Simulation summary

Formula; Symmetry; System; Method; Result; lab value
AlMo₂Si₃; C2; -; r²SCAN; "shear modulus 133 GPa; Young's modulus 328 GPa"; -
Br₂ClRb; P4mm; -; r²SCAN+rVV10; formation energy -1.1 eV/atom; -
BaBr₃Li; P6₃/m; -; HSEsol; formation energy -2.1 eV/atom; -
CsS₂Sn; C2; -; HSE06; theoretical band gap 2.7 eV; -
KH2PO3S; Cm; -; r²SCAN0; theoretical band gap 7.1 eV; -
Li2ZrN2; P-3m1; -; GGA-PBE; volume 10 Å³/atom; -
FeMnNi₂; P4/mmm; -; r²SCAN; formation energy -0.1 eV/atom; -
Ta2Al3C4; P63/mmc; -; GGA-PBE; "shear modulus 145 GPa; Young's modulus 355 GPa"; -
B₂IrOsY; C2/c; -; r²SCAN; volume 15 Å³/atom; -
K3Au5In; Imma; -; r²SCAN; "density 8.65 g/cm³; energy above competing phases -21 meV/atom; cohesive energy 2.83 eV/atom; states at Fermi level 0.28 per eV per atom"; -
ClF₃Hf; I4mm; -; r²SCAN; electronic permittivity by r2SCAN 2.44; -
Mg3Cd2S5; C2; -; r²SCAN; electronic permittivity by r2SCAN 4.35; -
F₅LaSr; I4₁md; -; r²SCAN; volume 14 Å³/atom; -
AgK₂Se₄Ta; Fddd; -; r²SCAN; "density 4.57 g/cm³; cohesive energy 3.92 eV/atom"; -
Cs₂IrO₄Tl₂; C2/m; -; r²SCAN+rVV10; "density 7.66 g/cm³; energy above competing phases 50 meV/atom; cohesive energy 3.88 eV/atom"; -
SrPt5Te; P4/mmm; -; r²SCAN; "shear modulus 47 GPa; Young's modulus 126 GPa"; -
KMnO₂; P2₁/m; -; r²SCAN+U; volume 15 Å³/atom; -
3C-barium ruthenate; -; -; r²SCAN+rVV10; "spin polarisation of a current along its best direction 0.0 %; largest altermagnetic splitting 0.00 eV; mean altermagnetic splitting 0.000 eV"; -
Cl₆Cs₂Mn; Fm3̄m; -; GGA-PBE; magnetic moment 0.0 μB/atom; -
WFeSn; F-43m; -; r²SCAN+rVV10; bulk modulus 209 GPa; -
chalcopyrite copper gallium sulfide; -; -; r²SCAN+rVV10; "density 4.46 g/cm³; energy above competing phases -69 meV/atom; cohesive energy 4.03 eV/atom"; density 4.2 g/cm³ (gallite)
Rb2CuP3S9; P1; -; HSEsol; volume 30 Å³/atom; -
ordered EuCd₀.₅Zn₀.₅; Fm3̄m; -; r²SCAN; "largest atomic moment 6.93 μB; magnetisation 0.00 T; size of the spin polarisation at Fermi level 0.0 %; lead of parallel spins over the best other order -60.6 meV per magnetic atom"; -
ilmenite-type magnesium metastannate; -; -; r²SCANh; "theoretical least direct gap 4.71 eV; density 5.67 g/cm³; energy above competing phases 11 meV/atom"; -
B₁₂Be₂Mg₅; R3̄m; -; GGA-PBE; formation energy -0.1 eV/atom; -
Hf4TiGa3; I4/mcm; -; GGA-PBE; "density 10.69 g/cm³; energy above competing phases 30 meV/atom; cohesive energy 5.28 eV/atom; states at Fermi level 1.08 per eV per atom"; -
La₃Lu₄O₁₂Y; Pm; -; DD-r²SCANH with spin-orbit coupling; theoretical band gap 7.3 eV; -
CdMg₂P₂; P3̄m1; -; HSE06, on r²SCAN+rVV10's cells; change in the HSE06 band gap for 1% of stretch in the plane -20 meV; -
CrF₆PdRb; Pmmm; -; r²SCAN+U; "density 4.29 g/cm³; energy above competing phases 62 meV/atom"; -
perovskite BaZrS3; Pnma; -; GGA-PBE; formation energy -1.9 eV/atom; -
SrFe2O4; Ama2; transition: Néel; r²SCAN fit to orders, Monte Carlo; Néel temperature by the fit to orders 1117 K; -
La2ZnTiO6; P21/c; -; r²SCANh; theoretical band gap 4.3 eV; band gap 3.9 eV (powder, diffuse reflectance)